Simulation summary

We ran MACE-MPA-0 (machine-learned potential) on AgCuSn2 in P3m1 and found that its lowest optical phonon at the zone centre (negative if imaginary) is 33.23 cm⁻¹.

We ran LAK on a 2D sheet of Bi5SbS9 (+2% biaxial strain in its plane) and found that its ionization potential is 6.51 eV.

We ran MACE-MPA-0 (machine-learned potential) on FeCoB2 in I-4m2 (-0.75% biaxial strain in the (001) plane) and found that its volume is 7.7 Å³ per atom.

When Pt3NiGeSi3 in Pm (+1.6% biaxial strain in the (001) plane) is calculated with RPBE, the density of states within about 0.2 eV of the Fermi level is 0.280 states/eV per atom.

We ran HSE06@PBE on ordered W0.5Mo0.5O3 in Imma (+1.5% biaxial strain in the (001) plane) and found that its computed band gap is 1.77 eV.

When La2FeAlO6 in I4/m (-1.5% biaxial strain in the (110) plane) is calculated with MACE-MPA-0 (machine-learned potential), the volume is 11.6 Å³ per atom.

When In3GaAs4 in P-43m (on the lattice of In3GaSb4) is calculated with LDA (remark: doubtful; without LO-TO splitting), the highest zone-center phonon frequency is 159 cm⁻¹.

We ran LDA on GaSn in P63/mmc and found that its density of states within about 0.2 eV of the Fermi level is 0.407 states/eV per atom and its mean Fermi velocity is 11.25 10⁵ m/s.

When RbAgIn2Br8 in P-1 is calculated with r²SCAN, the volume is 31.6 Å³ per atom.

We ran PET-MAD-S 1.6 (machine-learned potential) on ordered ZnS0.4Se0.4Te0.2 in I-4m2 and found that its volume is 22.5 Å³ per atom.

We ran PBEsol+D3 on delafossite copper indium oxide in R-3m (-0.8% biaxial strain in the (11-20) plane) and found that its computed smallest direct gap is 0.678 eV.

When beta-diplatinum silicide (-2.4% biaxial strain in the (0001) plane) is calculated with MACE-MPA-0 (machine-learned potential), the volume is 14.8 Å³ per atom. Experiment gives unstrained Pt2Si (I4/mmm) a volume of 15.49 Å³/atom (diffraction).